Crystal  Symmetry  System  Functional  Remark  Result  measured
Bi2Te3 (bismuth telluride)  #166  -  PBE+D3(BJ)  -  shear modulus (Hill average) 23.49 GPa; Young's modulus (Hill average) 58.52 GPa; elastic constant C11 75.12 GPa; elastic constant C12 18.26 GPa; elastic constant C13 27.67 GPa  shear modulus 18 GPa (polycrystal, 300 K, resonant ultrasound), Young's modulus 32 GPa, C11 68.5 GPa (280 K, ultrasound), C12 21.8 GPa (280 K, ultrasound), C13 27.04 GPa (single crystal, 300 K, sound velocity)
InGaAsN  #25  -  PET-OMat-S (machine-learned potential)  -  shear modulus (Hill average) 30.96 GPa; Young's modulus (Hill average) 82.28 GPa  -
AlCu2Ti3  #59  +1.6% uniaxial deformation along [010]  r2SCAN  -  density of states within about 0.4 eV of the Fermi level 0.523 states/eV per atom  -
MoZrCS  #187  +0.5% biaxial strain parallel to (0001)  PBEsol  -  volume 14 Å³/atom  -
AlB2-type hafnium diboride  -  -  optB88-vdW  -  density of states within about 0.2 eV of the Fermi level 0.102 states/eV per atom  -
SiGe2N4  #11  +0.5% biaxial strain parallel to (001)  r2SCAN  -  volume 12 Å³/atom  -
CrSBr (chromium sulfide bromide)  #59  2 GPa  rev-vdW-DF2  without LO-TO splitting  highest zone-center phonon 364 cm-1  CrSBr (orthorhombic layered, Pmmn) at ambient pressure: highest zone-centre phonon 367.5 cm⁻¹ (single crystal, Raman scattering)
Hf2Si2CGe3  Amm2  -  PBEsol  -  volume 20 Å³/atom  -